crystal & symmetry & case & measured & functional & cell volume per atom [A^3/atom] \\
\hline
B2 ScPt & Pm-3m, no. 221 & - & volume = 17.45 Å³/atom (diffraction) & r2SCAN & 17.8 \\
iron mononitride & I4/mmm, no. 139 & - & FeN (F-43m): volume = 9.99 Å³/atom (diffraction) & r2SCAN & 8.9 \\
La2Ni2Zn & C2/m, no. 12 & - & - & HSEsol & 19.8 \\
ordered AlAs0.5Sb0.5 & P-4m2, no. 115 & (001) in-plane biaxial strain of -1.2% & - & rSCAN & 25.7 \\